Crystal & Space group & Case & lab value & Functional & Remark & Result \\
\hline
ordered Cd₀.₅Zn₀.₅S₀.₅Se₀.₅ & R3m & V(Cd)× center, supercell of 28 atoms & - & DFT (PBEsol) & - & mean outward relaxation of the nearest neighbours around the defect -0.195 Å; largest host-atom relaxation distance 0.224 Å \\
RuCoAl₄ & R-3m & - & - & WC & - & DOS near EF (about ±0.4 eV) 0.521 states/eV per atom \\
SnSi2Ge3 & P3m1 & neutral Sn-on-Si antisite (site 1 of 2), 24-atom cell & - & DFT (PBEsol) & - & DOS near EF (about ±0.4 eV) 0.087 states/eV per atom \\
SnCdTe2 & R-3m & - & - & optB86b-vdW & - & calculated band gap 0.0 eV \\
B20 RuGe & P213 & - & a = 4.85 Å (cubic) & DFT-LDA & - & lattice constant a 4.795 Å \\
(010) Ge₂N₂O surface & Cmc2₁ & 11.7 Å thick film & - & DFT-LDA & - & E_vac − E_CBM 5.3 eV \\
B₃N₂P & P3m1 & Ge(P) center, site fraction 1/4 & - & DFT-LDA & doubtful: it includes the strain energy of another functional's geometry & substitution energy 2.1 eV \\
AgCuNiAl & F-43m & In(Al) center, site fraction 1/8 & - & PET-OMAD-S (machine-learned potential) & - & substitution energy 0.9 eV \\
WMo2C3 & P-6m2 & neutral Mo vacancy, 24-atom cell, from the pure elements & - & r2SCAN meta-GGA & - & formation energy E_f 6.1 eV \\
RuPdSi4 & R-3m & As substituting for Si (10-fold site), 25% As & - & AM05 & - & DOS near EF (about ±0.4 eV) 0.353 states/eV per atom \\
CuInSe₂ & P3m1 & - & CuInSe2 (I-42d): Poisson's ratio = 0.35 (polycrystal, 295 K, from pulse-echo speeds of sound); CuInSe2 (chalcopyrite, I-42d): Debye temperature = 221.9 K; CuInSe2 (diamond-like, I-42d): longitudinal speed of sound = 3.77 km/s (literature experiment), transverse speed of sound = 2.1 km/s (literature experiment) & PET-MAD-S 1.6 (machine-learned potential) & - & stiffness matrix element C44 11.35 GPa; Poisson's ratio νH in the Hill approximation 0.349; isotropic aggregate VP 3.744 km/s; vt (polycrystal) 1.801 km/s; elastic-constant Debye temperature TD 207.4 K \\
(010) NiCu₂ surface & Immm & 8.8 Å thick film & - & WC & - & workfunction 4.6 eV \\
Ru₂Al₃ & I4/mmm & Ga(Al) center (next to 9 Al and 5 Ru), site fraction 1/27 & - & r2SCAN meta-GGA & - & substitution energy 0.6 eV \\
NbN & I41md & - & NbN (phase not stated): formation enthalpy = -59 kcal/mol (298 K) & MACE-MPA-0+D3(BJ) (machine-learned potential) & - & enthalpy of formation -1.1 eV per atom \\
ordered Mg₀.₄Hg₀.₂Zn₀.₄Te & R3m & - & - & DFT (PBE) & - & lowest zone-center optical phonon frequency (negative if imaginary) 19.51 cm-1 \\
GeAsSe & - & Ga(Ge) center (site 2 of 2) in a sheet, site fraction 1/8 & - & HSE03 & - & E_vac − E_VBM 6.0 eV \\
FeRu₃ & - & slab model of the (0001) surface, ~8 Å thick, outermost Fe replaced by Pd & - & DFT (PBEsol) & - & average nearest-neighbour interatomic distance 2.549 Å; height difference Δz between the highest and lowest atoms 6.536 Å; nearest-neighbor distance between a substituted site and the rest of the film 2.644 Å \\
(11-20) ordered Ta₀.₅Nb₀.₅C surface & P-6m2 & 7.6 Å thick film & - & DFT (PBE) & - & DOS near EF (about ±0.2 eV) 0.381 states/eV per atom \\
WMo3 & Cmmm & (010) surface, 8.9 Å film & - & PW91 & doubtful & DOS near EF (about ±0.2 eV) 0.994 states/eV per atom \\
(110) rocksalt PbSe surface & - & 4.4 Å thick film & PbSe (Fm-3m): electron affinity = 4.2 eV & HSE06@PBE & - & E_vac − E_CBM 3.0 eV \\
(010) ordered Ta₀.₅Nb₀.₅As₀.₅P₀.₅ surface & Imm2 & 10.2 Å thick film & - & DFT (PBEsol) & - & workfunction 4.7 eV \\
β-NaS & P63/mmc & (11-20) surface, 4.5 Å film & - & PET-MAD-S 1.6 (machine-learned potential) & - & surface energy σ 0.4 J/m2 \\
In2Al2As3P & Fmm2 & - & - & DFT-LDA & - & calculated largest energy gap near the Fermi level 0.914 eV; calculated gap between the highest occupied and lowest unoccupied levels 0.914 eV \\
face-centered cubic Cu & - & - & a = 3.615 Å (fcc, precise measurement), density = 8.92 g/cm³ (cubic, 293 K) & DFT (PBE) & - & lattice constant a 3.632 Å; theoretical density 8.811 g cm⁻³; average nearest-neighbour interatomic distance 2.568 Å; shortest interatomic distance 2.568 Å \\
(111) beta1-Ni₃Si surface & - & 4.0 Å thick film & - & DFT (PBEsol) & - & workfunction 5.1 eV \\
(11-20) ordered SnSe₀.₅Te₀.₅ surface & R-3m & 8.7 Å thick film & - & r2SCAN meta-GGA & - & calculated minimum direct band gap 0.786 eV \\
(11-20) ordered ZnS₀.₅Se₀.₅ surface & R3m & 4.0 Å thick film & - & DFT-LDA & - & calculated minimum direct band gap 3.033 eV \\
TiTaGe2Si2 & C2 & - & - & PET-OMAD-S (machine-learned potential) & - & lowest zone-center optical phonon frequency (negative if imaginary) 132.7 cm-1 \\
Ni₆CuAl & P4/mmm & Pd(Cu) center, site fraction 1/4 & - & DFT (PBEsol) & - & substitution energy 0.0 eV \\
Ga₂AlNP₂ & - & slab model of the (010) surface, ~7 Å thick, indexed on the ordered crystal's axes, outermost P replaced by Sb & - & HSE06@PBE & - & calculated band gap 2.2 eV \\
ordered InSe₀.₅S₀.₅ & P-3m1 & nanosheet, N = 3 layers & - & HSEsol & doubtful & E_vac − E_VBM 6.4 eV \\
(10-10) LiCaP surface & P-62m & 6.0 Å thick film & - & HSE06@PBE & - & calculated minimum direct band gap 1.292 eV \\